{"formula": "Ti₃Si", "sg": "P4₂/n", "xc": "r2SCAN", "ratio of the second-greatest to the greatest of the three principal plasma energies": 0.60, "share of sunlight that a flat surface absorbs [%]": 45, "transmittance of daylight through a film 10 nm thick [%]": 24, "plasmonic quality −ε1/ε2 at 633 nm": 0.00, "reflectance at 633 nm [%]": 52, "contrast of the reflectance between polarisations at 633 nm [points]": 0}
{"formula": "rhombohedral germanium monoselenide", "sg": "R3m", "xc": "HSE06", "calculated band gap [eV]": 0.62, "experimental value": "GeSe (orthorhombic distorted rocksalt, Pnma): band gap 1.1 eV"}
{"formula": "Hg₂ReO₅", "sg": "P-1", "xc": "G0W0 from r2SCAN (with r2SCAN's spin-orbit coupling added)", "calculated least direct gap by G0W0 with spin-orbit coupling [eV]": 3.13, "calculated excess of the least direct gap over the band gap by G0W0 with spin-orbit coupling [eV]": 0.21}
{"formula": "LuHgIn", "sg": "P63mc", "xc": "PBEsol", "formation energy [eV/atom]": -0.46}
{"formula": "BaPdAs", "sg": "P-6m2", "xc": "r2SCAN", "highest vibration at Γ, without the longitudinal shift [cm⁻¹]": 199, "lowest optical vibration [cm⁻¹]": 85, "frequency of Ba in step with its own copies [cm⁻¹]": 74.7}
{"formula": "B2 IrAl", "sg": "Pm-3m", "xc": "Ziman's formula (on r2SCAN's electron-phonon coupling, with PBEsol's spin-orbit correction)", "rise of the phonon-limited resistivity with temperature at 300 K [% per K]": 0.381}
{"formula": "STO", "sg": "Amm2", "xc": "r2SCAN", "density [g/cm³]": 5.10, "energy above competing phases [meV/atom]": -47, "cohesive energy [eV/atom]": 6.45, "experimental value": "SrTiO3 (isometric, Pm-3m): density 5.13 g/cm³ (single crystal)"}
{"formula": "SbS₂", "sg": "C2/m", "xc": "AMSET without the carriers' screening of phonons (r2SCAN's bands fitted to HSE06's, with spin-orbit coupling)", "share of polar phonons in the pure crystal's scattering of holes at 600 K [%]": 97, "ratio of the best axis's peak power factor with holes at 600 K by AMSET to the worst axis's at that doping": 10.5, "peak power factor with holes at 600 K by AMSET along the best axis [μW/(cm K²)]": 17.1, "conductivity with 10¹⁹ holes per cm³ at 600 K by AMSET [S/cm]": 22, "mobility with 10¹⁹ holes per cm³ at 600 K by AMSET [cm²/(V s)]": 14}
{"formula": "Pr2CuSi2", "sg": "C2/m", "case": "(11-3) surface", "xc": "r2SCAN", "surface energy [J/m2]": 1.05}
{"formula": "As2Se3", "sg": "R-3m", "xc": "r2SCAN+D4", "formation energy [eV/atom]": -0.10, "experimental value": "As2Se3 (phase not stated): formation enthalpy -102.6 kJ/mol, or -0.2127 eV/atom"}
{"formula": "monoclinic CaGe₂O₅", "xc": "r2SCANh", "volume [Å³/atom]": 11.3, "experimental value": "CaGe2O5 (P1): volume 11.28 Å³/atom (diffraction)"}
{"formula": "La6Pt4Bi", "sg": "Cmcm", "xc": "r2SCAN", "formation energy [eV/atom]": -1.16}
{"formula": "Nb₂As₃", "sg": "C2/m", "case": "spin-orbit: if heavy", "xc": "phonons alone in r2SCAN, at 300 K", "phonon-limited resistivity at 300 K in r2SCAN, with any correction for spin-orbit coupling [μΩ cm]": 89.99, "mean free path of electrons at 300 K in r2SCAN, with any correction for spin-orbit coupling [nm]": 3.6}
{"formula": "In3Se4", "sg": "P-3m1", "xc": "r2SCAN", "formation energy [eV/atom]": -0.68}
{"formula": "Al5As3Se3", "sg": "Cm", "case": "(001) surface", "xc": "r2SCAN", "remark": "may be polar", "surface energy [J/m2]": 0.71}
{"formula": "Ba₅Bi₂O₂", "sg": "Cc", "case": "wavelength: 850, thickness: 1500, diameter: 30, bias: 3, gap: HSE06, bands: hse06", "xc": "HSE06, with r2SCAN's spin-orbit correction", "calculated band gap in the photodiode [eV]": 0.94}